PBEsol gives SnCuMn (space group Pnma) a magnetization M of 1.08 μ_B/atom.
HISS gives Ni3Si (space group Fm-3m) (on the lattice of Mn3Si) a magnetization M of 0.47 μ_B/atom.
When CoPd (alloy, Fm-3m) at ambient pressure is measured, the saturation moment per atom is 1.165 μB (magnetic induction). BLYP+SOC gives CoPd (space group R-3m) (at 9 GPa) a magnetization M of 1.03 μ_B/atom.
SOGGA11 predicts that GaIr2Mn2Ti2Si (space group C222) (spins up-up-down) has a magnetization M of 0.09 μ_B/atom.
r2SCAN predicts that PtNp (space group Cmcm) (+1% biaxial strain in the (001) plane) has a magnetization M of 2.07 μ_B/atom.
r2SCAN gives Fe4CaSb12 skutterudite a magnetization M of 0.12 μ_B/atom.
PBEsol gives FeCo10Ni (space group Pmm2) (at 10 GPa) a magnetization M of 1.54 μ_B/atom.
PBEsol+SOC predicts that D019 Co3Mo has a magnetization M of 0.21 μ_B/atom.